First-principles data

hybrid DFT (HSE06) predicts that GaYN2 (R-3m, no. 166) has an electron effective mass m* of 0.40 m0.

DFT (r2SCAN) gives LuZnGe (P63/mmc) (remark: doubtful: it relaxed to a cell whose proportions differ from the given one's by over 8%) a cell volume per atom of 19 Å3/atom.

DFT (PBEsol) gives MnZn4Se4Te (I-4, no. 82) a maximum site-projected spin moment of 4.189 μ_B, a magnetocrystalline anisotropy energy (positive for an easy axis) of 0.000 meV/atom, a MCA energy density (+ easy axis, − easy plane) of 0.001 MJ/m³ and an orbital moment m_orb of the most strongly magnetic element of 0.013 μ_B.

DFT (PBEsol) gives CoFe3Ta2 (R-3m, no. 166) (120° spin configuration) a net spin moment of 0.0 μB/atom.

DFT (r2SCAN) gives Al5Ag3 (Pmmm, no. 47) a DOS within ~0.2 eV of EF of 0.310 states/eV per atom.

BEEF-vdW predicts that Sn2CuPd3Sb6 (R-3, no. 148) has a cell volume per atom of 24 Å3/atom.

DSH predicts that beta-tridymite SiO2 (P63/mmc) (+2.4% shear strain between [1-100] and [0001]) has a theoretical lowest direct band-gap energy E_dir of 10.55 eV. In the lab, unstrained SiO2 (P42/mnm) shows an optical gap of 8.75 eV (single crystal, 290 K, optical absorption threshold).

DFT (PBEsol) gives hcp Li (P6_3/mmc, no. 194) an average Fermi velocity of 7.655 10⁵ m/s, an isotropic shear modulus μ (Hill approximation) of 5.73 GPa, a Hill-averaged Young's modulus of 15.08 GPa, a C11 of 23.23 GPa, a C12 of 13.49 GPa and a C13 of 4.46 GPa. Measurements on Li (Im-3m) find a Young's modulus of 11.8 GPa. Measurements on Li (phase not stated) find a shear modulus of 4.2 GPa (83 K, low reliability).

r²SCAN-L predicts that BiZnTi (I4/mmm, no. 139) has a DOS within ~0.2 eV of EF of 0.625 states/eV per atom.

DFT-LDA gives TaHfCSi (R3m, no. 160) a DOS within ~0.2 eV of EF of 0.573 states/eV per atom and an average Fermi velocity of 4.351 10⁵ m/s.

rSCAN predicts that Hf3CoNi2Si3 (P3m1) (remark: doubtful) has a DOS within ~0.2 eV of EF of 0.534 states/eV per atom.

DFT (r2SCAN) predicts that Hf2N2O (C2/m) (-2% biaxial strain in the (001) plane) has a cell volume per atom of 11 Å3/atom.

DFT (PBEsol) predicts that AlRu2Nb (P4/mmm, no. 123) ((100) in-plane biaxial strain of -1%) has a cell volume per atom of 14 Å3/atom. In the lab, unstrained AlRu2Nb (Fm-3m) shows a volume of 14.43 Å³/atom (diffraction).

DFT (r2SCAN) gives WIn2O6 (I-42m, no. 121) a Debye characteristic temperature from elastic data of 374.7 K.

hybrid DFT (HSE06) gives Cu3Co4 (I4/mmm, no. 139) (under uniaxial strain of -3% in the [100] direction, other dimensions fixed) (remark: doubtful: the cells may be in different spin or electronic states, so their differences needn't come from the stated change) a DOS within ~0.2 eV of EF of 0.250 states/eV per atom, a spin polarization near EF of -26.57 % and a maximum site-projected spin moment of 2.037 μ_B.

OFR2 predicts that RhV3Hf2 (R-3m, no. 166) ((0001) in-plane biaxial strain of -0.5%) has a DOS within ~0.2 eV of EF of 0.629 states/eV per atom.

r²SCAN+D3(BJ) predicts that RuS2 (P6_3/mmc, no. 194) has a ΔEf of -0.3 eV/atom. In experiments on RuS2 (Pa-3), the formation enthalpy is -206 kJ/mol (298 K).

DSH predicts that KAlSeTe (Cc) has a theoretical energy band gap of 3.9 eV.

r²SCAN+D3(BJ)-ATM gives C12H16CdN2O8 (C2/m, no. 12) (1.5 GPa) an electron effective mass m* of 1.94 m0.

PET-OMat-S (machine-learned potential) predicts that wurtzite InN ((0001) in-plane biaxial strain of +0.75%) (remark: without LO-TO splitting) has a maximum zone-center phonon frequency (no LO-TO splitting) of 530 1/cm. In the lab, InN (F-43m) shows a highest zone-centre phonon of 457 cm⁻¹ (film, Raman scattering).

DFT (r2SCAN) predicts that Al4Cu3Rh (P4/mmm, no. 123) has a cell volume per atom of 13 Å3/atom.

PBE0 gives BeCN2 (I-42d, no. 122) (under biaxial strain of +1.5% in the (001) plane, other dimensions fixed) a theoretical lowest direct band-gap energy E_dir of 6.716 eV.

hybrid DFT (HSE06) gives Ta3ZrMg5 (C2/m, no. 12) (ordered, space group C2/m, 43% unlike pairs) a DOS within ~0.4 eV of EF of 0.404 states/eV per atom.

hybrid DFT (HSE06) gives MgZn3S2Se2 (Fmm2) a cell volume per atom of 22 Å3/atom.